* monoclinic AuRbSeS2 (C2/c), (100) slab, t_film = 12.1 Å: r²SCAN mean nearest-neighbour (NN) spacing 2.466 angstrom, film thickness (nucleus to nucleus) 11.36 angstrom, shortest interatomic distance d_min 2.213 angstrom
* tetragonal AlPdRhZr (I-4m2), neutral antisite palladium on the rhodium sublattice, 32-atom simulation cell, with respect to the elemental phases: OFR2 (remark: doubtful: it includes the strain energy of another functional's geometry) E_f 0.42 eV
* double perovskite ZrLa2MgO6, (010) slab, t_film = 5.8 Å: WC valence band maximum below the vacuum level 4.97 eV
* Pt7Ni2 (P-31m), (11-20) surface, 9.4 Å film: r²SCAN mean nearest-neighbour (NN) spacing 2.619 angstrom, film thickness (nucleus to nucleus) 8.440 angstrom, shortest interatomic distance d_min 2.576 angstrom
* ZrRh2 (Pnma), (100) surface, 11.1 Å film: r²SCAN E_vac − E_F 3.83 eV
* FrAsSe3 (P21): rMS-RPBEl computed band-gap energy 1.73 eV
* orthorhombic Al3GaP4 (Amm2): HSE06 computed largest gap near E_F 2.287 eV, computed ε(lowest unoccupied) − ε(highest occupied) 2.287 eV
* monoclinic Al5PNAsSb2 (Cm): optB88-vdW computed band-gap energy 0.00 eV
* trigonal PtSnSe4 (P-3m1): LDA density of states within about 0.4 eV of the Fermi energy 0.224 states/eV per atom
* W3MoGe4Si4 (P4mm): r²SCAN density of states within about 0.4 eV of the Fermi energy 0.161 states/eV per atom
* tetragonal AgCsCl3 (I4/mmm), neutral silver vacancy (4-fold site), 40-atom simulation cell, with respect to the elemental phases: AM05 (remark: doubtful: it includes the strain energy of another functional's geometry) E_f 1.40 eV
* tetragonal La2Sb (P4/nmm), neutral antimony vacancy, La-rich environment, 24 atoms per supercell: HSE06 (remark: doubtful: it includes the strain energy of another functional's geometry) E_f 1.38 eV
* Ba3GaO5 (I4/mcm), neutral O vacancy (6-fold site), 36-atom cell, from the pure elements: PBEsol E_f 0.42 eV
* WMo2Co2 (I4mm), (100) surface, 10.8 Å film: PBEsol specific surface energy 3.37 J/m2
* tetragonal W3VTa2 (P4/mmm), neutral oxygen in an interstitial position, 24-atom simulation cell: HISS density of states within about 0.4 eV of the Fermi energy 0.478 states/eV per atom
* orthorhombic BiSb3Te6 (Imm2), (100) slab, t_film = 8.7 Å: HSE06 computed band-gap energy 0.00 eV; vs experimental value: bulk BiSb3Te6 (alloy, R-3m): band gap 0.17 eV (FTIR absorption edge)
* CaLa3Se4 (Cmmm), neutral La vacancy (site 2 of 2), 32-atom cell, from the pure elements: optPBE-vdW (remark: doubtful: it includes the strain energy of another functional's geometry) E_f 1.85 eV
* tetragonal WTi2Si2 (P4/mbm): r²SCAN E_f -0.71 eV/atom
* monoclinic PdBr3 (C2/m), two-dimensional structure, 1 ML: optB88-vdW (remark: doubtful) E_f -0.46 eV/atom
* akimotoite (MgSiO3) (R-3), substitutional gallium impurity at the silicon site, site fraction 1/8: r²SCAN cell spin magnetic moment 1 μ_B, maximum local spin moment 0.098 μ_B
* tetragonal Al5Ni2Pt2Rh (P4/mmm): HSEsol+SOC density of states within about 0.2 eV of the Fermi energy 0.287 states/eV per atom
* hexagonal AlTa2Hf2C3 (P6_3/mmc), substitutional gallium impurity at the aluminum site, dopant: Ga, 12.5%: r²SCAN density of states within about 0.4 eV of the Fermi energy 0.241 states/eV per atom
* hexagonal SrHOBr (P6_3mc), (11-20) slab, t_film = 4.1 Å: HISS valence band maximum below the vacuum level 7.78 eV
* monoclinic ZnCu5Au4 (C2/m), (010) slab, t_film = 5.8 Å: PBEsol specific surface energy 1.45 J/m2
* monoclinic SnSe5 (C2/m), substitutional aluminum impurity at the tin site, site fraction 1/6: LDA (remark: doubtful: it includes the strain energy of another functional's geometry) energy of substitution -0.62 eV
* monoclinic GaAlPt2Ag2 (Pm): r²SCAN mean Ag–neighbor distance (12 nearest neighbors) 2.878 angstrom, mean Pt–neighbor distance (12 nearest neighbors) 2.816 angstrom
* rhombohedral Nb2Pb2BaO8 (R3m): HSE06 E_f -2.35 eV/atom
* trigonal Al3In2Sc3N8 (P3m1), neutral indium vacancy (site 1 of 2), 48-atom simulation cell, with respect to the elemental phases: MACE-MPA-0 (machine-learned potential) E_f 3.90 eV
* LaYSeS (R3m), Hf substituting for Y, 1 in 7: LDA (remark: doubtful: it includes the strain energy of another functional's geometry) energy of substitution 1.86 eV
* LaCo2Zn5, (010) film, about 7 Å thick (on the ordered crystal's own axes): vdW-DF-cx (remark: doubtful) density of states within about 0.2 eV of the Fermi energy 0.596 states/eV per atom
* Ga3Ta5, (100)-cut slab, thickness of about 10 Å, with substitution of the outermost Ga by Ge: PBEsol E_vac − E_F 4.50 eV
* rhombohedral Ba4SSe3 (R-3m), (11-20) slab, t_film = 6.9 Å: LDA electron affinity (EA) 2.32 eV